Computed values

Formula  Symmetry  Case  observed  Functional  Remark  Result
WSiC₂  P6₃mc, hexagonal  -3% biaxial (0001) strain at constant perpendicular cell length  -  DFT-PBEsol  -  density of states within about 0.2 eV of the Fermi energy 0.446 states/eV per atom; E(ε) − E(0) 41.78 meV atom⁻¹; ⟨σ_∥⟩ (tension positive) -19.07 GPa
β-divanadium hydride  C2/m, monoclinic  -  -  AM05  -  density of states within about 0.2 eV of the Fermi energy 0.738 states/eV per atom; ⟨v_F⟩ 3.296 10⁵ m/s
Nd2PdO4  I4/mmm  on the lattice of Nd2CuO4  -  DFT-PBE  doubtful  density of states within about 0.2 eV of the Fermi energy 0.397 states/eV per atom; spin polarization ratio near the Fermi energy 59.45 %
SnCd₃Te₄  P4/mmm, tetragonal  -  -  LDA (VWN)  -  density of states within about 0.2 eV of the Fermi energy 0.308 states/eV per atom
HfZr3C4  Pm-3m  -2.4% biaxial strain in the (110) plane  -  DFT-PBEsol  -  density of states within about 0.2 eV of the Fermi energy 0.146 states/eV per atom; E(ε) − E(0) 25.10 meV atom⁻¹; ⟨σ_∥⟩ (tension positive) -13.76 GPa
TaW  Cmme  -  -  DFT (r2SCAN)  -  density of states within about 0.2 eV of the Fermi energy 0.683 states/eV per atom; ⟨v_F⟩ 5.929 10⁵ m/s
As₃Se₂S  P3̄m1, trigonal  -  -  DFT (LDA)  doubtful  density of states within about 0.2 eV of the Fermi energy 0.574 states/eV per atom
Zn₄HfLa₂Ca  R3̄m, rhombohedral  under uniaxial strain of +2% in the [0001] direction, other dimensions fixed  -  DFT-PBEsol  -  density of states within about 0.2 eV of the Fermi energy 0.969 states/eV per atom; E(ε) − E(0) 2.380 meV atom⁻¹; uniaxial stress (+ tensile, − compressive) 1.804 GPa
PdIrSi  Amm2  on the lattice of PdNiSi  -  DFT-PBE  -  density of states within about 0.2 eV of the Fermi energy 0.527 states/eV per atom
SnSi₄CGe₄  R3m, rhombohedral  -  -  MS2  -  density of states within about 0.2 eV of the Fermi energy 0.092 states/eV per atom
cubic scandium nitride  -  under uniaxial strain of +2.4% in the [110] direction, other dimensions fixed  -  DFT-PBEsol  -  density of states within about 0.2 eV of the Fermi energy 0.028 states/eV per atom; E(ε) − E(0) 7.992 meV atom⁻¹; uniaxial stress (+ tensile, − compressive) 9.769 GPa
rock-salt TaC  Fm-3m  -  shear modulus = 220 GPa (B1, 300 K), Young's modulus = 487 GPa (nanoindentation), C11 = 550 GPa (B1, single crystal, neutron data), C12 = 150 GPa (B1, single crystal, neutron data)  DFT-PBE  -  density of states within about 0.2 eV of the Fermi energy 0.315 states/eV per atom; ⟨v_F⟩ 9.683 10⁵ m/s; Hill shear modulus 215.7 GPa; Young's modulus E in the Hill approximation 530.0 GPa; elastic stiffness coefficient c11 713.5 GPa; elastic stiffness coefficient c12 131.2 GPa